Compound, Space group, Theory, Result, expt.
tin monotelluride, No. 160, PET-OMAD-S (machine-learned potential), G_H 21.60 GPa; VRH Young's modulus 55.52 GPa; total energy with respect to the NaCl-type structure 0.44 meV/atom; Hill-averaged Poisson ratio 0.285; longitudinal acoustic velocity (polycrystalline average) 3.299 km/s; transverse elastic wave velocity in the polycrystal 1.808 km/s, "SnTe (Fm-3m): shear modulus 20.8 GPa (isotropic average of measured elastic constants), Young's modulus 51.2 GPa (ultrasonic pulse echo), Poisson's ratio 0.267 (isotropic average of measured elastic constants), longitudinal speed of sound 3005 m/s, transverse speed of sound 1838 m/s"
silver aluminum disulfide, No. 166, PBEsol, G_H 21.80 GPa; VRH Young's modulus 59.82 GPa; single-crystal elastic constant C11 114.5 GPa; single-crystal elastic constant C12 35.51 GPa; single-crystal elastic constant C13 42.46 GPa, -
Si1 V5, No. 166, PBEsol, G_H 82.44 GPa; VRH Young's modulus 216.7 GPa; Hill-averaged Poisson ratio 0.314; longitudinal acoustic velocity (polycrystalline average) 7.123 km/s; transverse elastic wave velocity in the polycrystal 3.707 km/s; elastic Debye temperature θ_D 524.6 K, -
Al2 Mo1 V8 W1, No. 139, PET-OMat-S (machine-learned potential), G_H 53.81 GPa; VRH Young's modulus 146.0 GPa; maximum phonon frequency at Γ (simulation cell) 344.0 cm⁻¹; ΔH_mix relative to V4MoAl (P4/mmm) and V4WAl (P4/mmm) 0.450 meV/atom; Hill-averaged Poisson ratio 0.356; longitudinal acoustic velocity (polycrystalline average) 5.774 km/s, -